Computed values

AM05 gives Li2TaNbO6 (space group R3) (remark: doubtful: it includes the strain energy of another functional's geometry) a formation energy from the elements of -2.60 eV atom⁻¹. MS2 predicts that BiZr3 (space group No. 194) (remark: doubtful: it includes the strain energy of another functional's geometry) has a formation energy from the elements of -0.27 eV atom⁻¹. GGA-PBE gives SnSiO4 (space group C2) (-1% uniaxial strain along [100]) a distance from Si to its farthest first-shell neighbor of 1.642 angstrom and a mean ε_trans of 0.112 %. GGA-PBE predicts that Hf2O8SnTi (space group No. 111) has a frequency of the lowest Γ-point optical mode (negative values denote imaginary frequencies) of 39.32 cm^-1, an average ε_∞ of 5.541, a long-wavelength refractive index n_∞ averaged over polarisation directions of 2.354 and a birefringence (n_e − n_o) of 0.107. LDA (VWN) predicts that Si4TiV (space group No. 38) ((001) biaxial strain, ε_∥ = +3.6%, ε_⊥ = 0) has a density of states within about 0.2 eV of the Fermi energy of 0.566 states/eV per atom. GGA-PBE gives Ni2Ge (space group Pnma) a density of states within about 0.4 eV of the Fermi energy of 0.491 states/eV per atom. r²SCAN gives CsCl-type LiHg (space group Pm-3m) (on the lattice of LiIn) (remark: without LO-TO splitting) a highest optical phonon frequency at Γ of 237 cm^-1. GGA-PBEsol predicts that GeHfRh (space group No. 189) has a density of states within about 0.2 eV of the Fermi energy of 0.663 states/eV per atom. PBE+U predicts that Ba3CrIr2O9 (space group No. 194) has a magnetic moment per atom of 0.00 Bohr magnetons per atom. GGA-PBE gives Ba4Ni5P5 (space group Cmcm) a formation energy from the elements of -0.68 eV atom⁻¹. HSE06@PBE predicts that BGa2InN4 (space group No. 156) has a calculated minimum direct energy gap of 2.032 eV. GGA-PBE gives KScHf2O6 (space group Amm2) (remark: doubtful) an effective mass of electrons of 2.03 m_0. GFN1-xTB (tight binding) predicts that silver(I) iodide (space group No. 225) (remark: doubtful) has a directional harmonic mean hole mass ⟨1/m_h*⟩⁻¹ of 0.378 m_0. GGA-PBE gives Zr2TiSiO8 (space group I-4m2) (-1% biaxial strain in the (001) plane) a strain energy of 2.721 meV atom⁻¹ and an average in-plane stress (σ_xx + σ_yy)/2 (tensile > 0) of -3.416 GPa. rVV10 gives titanium(IV) sulfide (space group No. 194) (-1% [0001] uniaxial strain) a cell volume per atom of 19.5 A^3/atom. In experiments on unstrained TiS2 (C2/m), the volume is 39.12 Å³/atom (diffraction). GGA-PBEsol predicts that wurtzite cadmium(II) telluride (space group No. 186) (+1.5% [1-100] uniaxial strain) has a mean ε_trans of -0.505 %. GGA-PBEsol gives cubic scandium mononitride ((001) biaxial strain, ε_∥ = -3%, ε_⊥ = 0) a frequency of the lowest Γ-point optical mode (negative values denote imaginary frequencies) of 279.1 cm^-1. GGA-PBEsol gives BeSc2P2Te (space group P-6m2) (on the lattice of BeSc2P2Se) a calculated energy band gap of 0.00 eV. GGA-PBEsol gives CoMnSi (space group No. 62) a magnetic moment per atom of 1.07 Bohr magnetons per atom. GFN1-xTB (tight binding) predicts that ordered Si0.5Ge0.5 (space group No. 15) (pressurized to 0.5 GPa) has a cell volume per atom of 23.0 A^3/atom. GFN1-xTB (tight binding) predicts that CoNi2Si6 (space group No. 65) has a cell volume per atom of 14.5 A^3/atom. PET-OMat-S (machine-learned potential) gives ordered In0.4Al0.6As0.4Sb0.6 (space group No. 8) a cell volume per atom of 29.5 A^3/atom. HSE06@PBE gives cubic perovskite lead metastannate (pressurized to 3 GPa) a calculated minimum direct energy gap of 4.146 eV. Measurements on PbSnO3 (Fd-3m) at ambient pressure find a band gap of 2.8 eV (powder, UV-vis diffuse reflectance). WC gives quadruple perovskite CaCu3Mn4O12 (space group Im-3) a largest atomic spin magnetic moment of 2.482 Bohr magnetons.